DFT results

HSE06 gives the neutral point defect V_Te in silver mercury tin telluride Ag₂HgSnTe₄ (I4̄2m) (relative to the pure elements, supercell of 32 atoms) (remark: doubtful: it includes the strain energy of another functional's geometry) an E_form of 1.07 eV. r2SCAN+SOC predicts that the neutral point defect Nᵢ in niobium molybdenum silicide Nb₅Mo₅Si₆ (P1) (supercell of 32 atoms) has a density of states within about 0.4 eV of the Fermi energy of 0.551 states/eV per atom. PET-OMat-S (machine-learned potential) predicts that ordered Hf₀.₅Ti₁.₅IrAl₈ (I4mm) has a shear sound speed (polycrystalline) of 3.361 km/s and an elastic-constant Debye temperature T_D of 437.7 K. PBEsol predicts that the point defect Pb_Zr (8-fold site) in Zr₅Ge₃O (P3̄1m) (1/30 substitution) has a density of states within about 0.4 eV of the Fermi energy of 0.480 states/eV per atom. HSE03 gives a (110)-oriented surface of niobium selenide Nb₅Se₄ (I4/m) (film thickness 20.9 Å) a density of states within about 0.2 eV of the Fermi energy of 0.401 states/eV per atom. HISS gives CaAg2GaS4 (I-42m) a density of states within about 0.2 eV of the Fermi energy of 0.232 states/eV per atom. HSE06 predicts that a (112̄0)-oriented surface of zirconium vanadium indium carbide Zr₃VIn₂C₂ (P3m1) (film thickness 8.1 Å) has a calculated band gap of 0.00 eV. PET-MAD-S 1.6 (machine-learned potential) predicts that a (010)-oriented surface of Hg₃S₂Se (Cmc2₁) (film thickness 3.6 Å) has a surface energy per unit area of 0.18 J m-2. r²SCAN predicts that a (100)-oriented surface of magnesium germanide Mg₃Ge₂ (P4₃2₁2) (film thickness 8.0 Å) (remark: doubtful) has a work function φ of 3.83 eV. TM gives the point defect Pd_Cu in stannite CdCu₂SiTe₄ (I4̄2m) (1/8 substitution) (remark: doubtful: it includes the strain energy of another functional's geometry) a substitution energy of 0.33 eV. HSE06 predicts that the point defect Br_O (site 1 of 3) in strontium copper oxide Sr₂Cu₃O₅ (Cmmm) (Br doping level: 20%) has a density of states within about 0.4 eV of the Fermi energy of 0.120 states/eV per atom. HSE03 predicts that a (101̄0)-oriented surface of yttrium manganese aluminum silicide Y₃MnAl₃Si₂ (P6̄2m) (film thickness 5.9 Å) (remark: not the ground state; doubtful: it includes the strain energy of another functional's geometry) has a surface energy per unit area of 1.38 J m-2. r2SCAN+D3(BJ) predicts that the indium telluride In₂Te₃ (C2/m) has a cell volume per atom of 35.9 Å^3/atom. In the lab, In2Te3 (F-43m) shows a volume of 35.18 Å³/atom (diffraction). MACE-MPA-0 (machine-learned potential) predicts that the (001) surface of Hf3TiIn (Cmcm) (8.7 Å film) has a surface energy per unit area of 1.56 J m-2. optPBE-vdW predicts that intermetallic Ta₃W₂Mo₂ (Fmmm) has a density of states within about 0.4 eV of the Fermi energy of 0.635 states/eV per atom. r²SCAN gives a neutral Fe vacancy in Ta4FeZn (P4/mcc) (24-atom cell, from the pure elements) an E_form of 2.05 eV. r²SCAN gives the point defect Hg_Al (next to 6 Al and 8 Cu) in intermetallic CoCu₃Al₄ (P4/mmm) (1/16 substitution) a substitution energy of 0.88 eV. HSE06 gives Rb2CuCl2Br2 (P21/c) (remark: doubtful) a max. atomic spin moment m_s of 0.552 μB. optB88-vdW gives a (10-10) film of intermetallic Zr₃CoNi₂Al₃ (thickness t ≈ 12 Å (ordered-cell indices), Pt substitution at the outermost Ni sites) a density of states within about 0.2 eV of the Fermi energy of 0.784 states/eV per atom. r²SCAN gives the lead tin mercury sulfide Pb₂Sn₂HgS₅ (Cm) an a-axis lattice constant of 7.364 Å, a length of lattice vector b of 4.202 Å and a c of 16.75 Å. PBEsol predicts that a (001)-oriented surface of vanadium aluminum germanide V₈AlGe₂ (C2/m) (film thickness 5.6 Å) has a work function φ of 3.70 eV. r²SCAN gives Fe substituting for Ag in Ag2HgSnSe4 (Pmn21) (1 in 8) (remark: doubtful: the moment doesn't fit the electron count, so bands are partly filled on this k-mesh) a calculated electronic gap between occupied and empty levels of 0.000 eV. PBEsol predicts that the (100) surface of Fe4Co5 (I4/mmm) (8.4 Å film) has a work function φ of 4.15 eV. r2SCAN+D3(BJ) predicts that the vanadium tin sulfide VSnS₄ (Pmn2₁) has a density of states within about 0.4 eV of the Fermi energy of 0.326 states/eV per atom, a spin polarization around the Fermi energy of 77.14 % and a max. atomic spin moment m_s of 1.159 μB.